- wurtzite gallium(III) nitride [P6$_3$mc], defect pair of a Be-for-Ga substitution and F in an interstitial position, charge 0, C1 symmetry, local vibrational mode: the highest of 5: RPBE at r2SCAN's lattice (remark: may lie within the host's longitudinal optical band) harmonic vibrational wavenumber 752 1/cm
- HfB2 [P6/mmm], AlB2-type structure: PBEsol unit-cell edge length a 3.129 angstrom, unit-cell parameter c 3.454 angstrom; vs measured: a = 3.14, c = 3.48 Å (powder)